When HfTi3Se8 [C2/m] (+1.5% biaxial strain in the (001) plane) is calculated with GFN1-xTB (tight binding) (remark: doubtful: it relaxed to a cell whose proportions differ from the given one's by over 8%), the atomic volume is 20.9 Å^3/atom.
We ran PBEsol+SOC on Ni5Cu3 [Cmmm] and found that its DOS within ~0.2 eV of EF is 1.235 states/eV per atom, its maximum site-projected spin moment is 0.447 μ_B and its largest orbital moment magnitude on any atom is 0.037 μ_B.
When Mg5S2SeTe2 [Cm] is calculated with DFT-HSE06, the calculated Eg (direct) is 2.905 eV.
When Ta6NbWC4N4 [Fmm2] (uniaxial [010] strain of +1%) is calculated with HSE12, the calculated band gap Eg is 0.00 eV.
When KNaBi2Ti4O12 [Amm2] is calculated with SevenNet-0 (machine-learned potential), the atomic volume is 13.8 Å^3/atom.
When CoCu4Ag4 [I4/mmm] is calculated with DFT-r2SCAN (remark: not the ground state), the DOS within ~0.2 eV of EF is 0.297 states/eV per atom, the near-EF spin polarization is -14.39 % and the maximum site-projected spin moment is 1.988 μ_B.
When K2BaSiSe4 [I-42m] is calculated with SG4 (remark: without LO-TO splitting), the ω_max(Γ) is 400 cm-1.
When HfTa2C [Cmmm] (+2% uniaxial strain along [100]) is calculated with SG4, the atomic volume is 15.9 Å^3/atom.
We ran r2SCAN+SOC on Na2Li2CaBi2 [R-3m] and found that its effective mass of electrons is 0.06 m_e.
When CeIrCoSi2 [I-4m2] is calculated with rMS-RPBEl, the E_f is -0.87 eV/atom.
We ran DFT-r2SCAN on Co7Ag [P-6m2] and found that its net spin moment is 1.55 Bohr magnetons per atom.
When Cu2SiSe3 [Cc] (-2.4% (010) biaxial strain) is calculated with DFT-PBEsol, the strain energy is 9.926 meV per atom and the direction-averaged in-plane stress σip (positive for tension) is -3.237 GPa.
We ran DFT-HSE06 on InB2N3 [P6_3/m] (at 2 GPa) and found that its calculated Eg (direct) is 2.916 eV and its directional harmonic mean hole mass ⟨1/mh*⟩⁻¹ is 1.487 m_e.
When RhCo7 [Fm-3m] is calculated with BEEF-vdW, the E_f is 0.04 eV/atom.
We ran DFT-HSE06 on HfSi5N8 [I-4] and found that its a is 6.648 Å, its c is 6.576 Å, its ρ_calc is 4.925 g/cm³, its mean nearest-neighbour distance is 1.751 Å, its shortest bond length from N to its first coordination sphere is 1.702 Å and its distance from nitrogen to the furthest atom in its first coordination sphere is 1.807 Å.
We ran DFT-r2SCAN on CrTe2 [Pnnm] (remark: not the ground state) and found that its DOS within ~0.2 eV of EF is 0.556 states/eV per atom and its maximum site-projected spin moment is 3.139 μ_B.
We ran SevenNet-0 (machine-learned potential) on Ta5Cr4 [I4/mmm] and found that its C11 is 241.9 GPa, its C12 is 203.2 GPa, its C13 is 205.3 GPa, its C33 is 293.3 GPa and its C44 is 20.48 GPa.
When LaCo2Ga [P6_3/mmc] is calculated with DFT-PBEsol, the near-EF spin polarization is -30.41 % and the maximum site-projected spin moment is 0.450 μ_B.
When AlAgMo2O8 [P-3m1] is calculated with DFT-PBEsol, the atomic volume is 14.0 Å^3/atom.
We ran DFT-r2SCAN on InSb3Se2Te4 [Imm2] and found that its E_f is -0.05 eV/atom.
We ran DFT-r2SCAN on Co7Pb [I4/mmm] (remark: doubtful) and found that its E_f is 0.25 eV/atom.
We ran DFT-PBEsol on SrPbMgH6 [P3m1] (shear strain of +3.6% between the [0001] and [1-100] directions) and found that its onset of the high-absorption region (α ≥ 10/μm) is 2.590 eV, its R(589 nm) is 31.71 %, its index of refraction at 589 nm is 3.575, its extinction coefficient k at 589 nm is 0.099, its index of refraction at 193 nm is 1.450 and its extinction coefficient k at 193 nm is 1.780.
When Fe3Co2 [P-3m1] is calculated with PET-OMat-S (machine-learned potential), the atomic volume is 12.8 Å^3/atom.
When SnSeTe [Immm] (at 4.5 GPa) is calculated with HSE06+D3(BJ), the atomic volume is 29.1 Å^3/atom.
We ran DFT-r2SCAN on TiNi2B4 [Immm] (remark: doubtful: it includes the strain energy of another functional's geometry) and found that its E_f is -0.58 eV/atom.
When TlRbSn2O3 [R-3m] is calculated with DFT-r2SCAN, the E_f is -1.33 eV/atom.
We ran DFT-HSE06 on KTaN2 [Fd-3m] and found that its calculated band gap Eg is 2.36 eV. When KTaN2 (Pbca) is measured, the band gap is 2.5 eV (powder, diffuse reflectance).
When SiSb4S7 [P-3m1] is calculated with optB88-vdW, the atomic volume is 24.1 Å^3/atom.
We ran WC on Pd3CuO [Pm-3m] (remark: without LO-TO splitting) and found that its ω_max(Γ) is 585 cm-1.
We ran SCAN on FeSbO4 [I4_1md] (alternating spin-up and spin-down (001) planes) and found that its net spin moment is 0.00 Bohr magnetons per atom.
We ran MN12-SX on Ba3BiO [Pm-3m] (+1% (111) biaxial strain) and found that its DOS within ~0.2 eV of EF is 0.535 states/eV per atom.
We ran mBEEF on MgIn2Se4 [Fd-3m] (remark: doubtful: it includes the strain energy of another functional's geometry) and found that its energy difference ΔE with respect to the R-3m phase is 50.88 meV per atom.